Within r2SCAN meta-GGA, tetragonal In4CuAg [I422, #97] (+1% uniaxial deformation along [001]) is found to have a calculated energy gap of 0.0 eV.

Within DFT (PBE), 4H-germanium ((10-10) biaxial strain, ε = +0.75%) is found to have a calculated energy gap of 0.0 eV.

wurtzite aluminium arsenide was studied in GW (G0W0 from PBEsol), where its calculated energy gap equals 2.3 eV. Experimentally, AlAs (F-43m) has a band gap of 2.16 eV (approximate).

YLuSi2O7 [C2] was studied in HSE06@PBE, where its calculated energy gap equals 6.6 eV.

Ta2Mo4CN5 [P3m1] (+2% biaxial strain in the (0001) plane, other dimensions held) was studied in DFT (PBE), where its calculated energy gap equals 0.0 eV.

cubic TaTiC2 [Fd-3m, #227] was studied in DFT (PBE), where its calculated energy gap equals 0.0 eV.

Within r2SCAN meta-GGA, A15 Mo3Ga [Pm-3n] (+1.5% uniaxial strain along [001], other dimensions held) is found to have a calculated energy gap of 0.0 eV. In experiments on unstrained Mo3Ga (Pm-3n), the band gap is 0 eV (a metal, no gap).

monoclinic ordered AlP0.5As0.5 [Cm, #8] was studied in HSE06@PBE, where its calculated energy gap equals 2.2 eV.

Within HSE03, tetragonal Ti2PbSrO6 [P4mm, #99] is found to have a calculated energy gap of 3.0 eV. Measurements on Pb0.5Sr0.5TiO3 (alloy) find an optical gap of 3.55 eV (film).

Within DFT-LDA, monoclinic PbTlMg10 [C2, #5] is found to have a calculated energy gap of 0.0 eV.

trigonal ordered In0.25Ga0.75Se0.25S0.75 [P3m1, #156] ((0001) biaxial strain, ε = +0.8%) was studied in GW (G0W0 from PBE), where its calculated energy gap equals 1.8 eV.

Within optB86b-vdW, hexagonal Ge2SiC [P-6m2, #187] is found to have a calculated energy gap of 0.0 eV.

monoclinic Cu2AuAsSe3S [Cm, #8] (-1.5% uniaxial deformation along [001]) was studied in DFT (PBE), where its calculated energy gap equals 0.0 eV.

monoclinic ordered Cd0.25Zn0.75O [Cm, #8] (+2% biaxial (100) strain at constant perpendicular cell length) was studied in DFT (PBEsol), where its calculated energy gap equals 0.2 eV. Experiment gives Cd0.25Zn0.75O (alloy, P63mc) a band gap of 2.46 eV (film, near-band-edge luminescence).

orthorhombic ordered Si0.75Ge0.25O2 [Pmmm, #47] (+1.5% uniaxial deformation along [100]) was studied in r2SCAN meta-GGA, where its calculated energy gap equals 4.7 eV.

Within DFT (PBE), tetragonal ReCrO6 [P4/mmm, #123] (at 2.5 GPa) is found to have a calculated energy gap of 0.0 eV.